The (10-10) surface of Ti3Mo3Ge2Si (P-62m) (18.1 Å film) was studied in HSE06 hybrid DFT, where its calculated VBM–CBM gap equals 0.00 eV. Within HISS, an isolated sheet of HfS$_{4}$Ti (C2/m, monoclinic) (2 layers) is found to have a calculated VBM–CBM gap of 1.60 eV. Within HSE06 hybrid DFT, CdHgSeTe (010) (Pmc2$_{1}$, orthorhombic) (7.7 Å film) is found to have a calculated VBM–CBM gap of 1.54 eV. Within HSE06+D3, an isolated sheet of H$_{4}$IP (P4/nmm, tetragonal) (1 layer) is found to have a calculated VBM–CBM gap of 4.86 eV. S$_{5}$SeTa$_{2}$W (Cm, monoclinic) was studied in r2SCAN+rVV10, where its calculated VBM–CBM gap equals 0.00 eV. An isolated sheet of TaTe$_{2}$ (R3m, rhombohedral) (3 layers) was studied in HSE06+D3(BJ), where its calculated VBM–CBM gap equals 0.00 eV. Experimentally, bulk TaTe2 (C2/m) has a band gap of 0 eV (metallic, no gap). The (10-10) surface of Ti6PtGe2 (P-62m) (18.6 Å film) was studied in HSE06 hybrid DFT, where its calculated VBM–CBM gap equals 0.00 eV. orthorhombic AgInS$_{2}$ (100) (14.0 Å film) was studied in HSEsol, where its calculated VBM–CBM gap equals 1.70 eV. In the lab, bulk AgInS2 (orthorhombic, Pna21) shows a band gap of 1.96 eV (single crystal).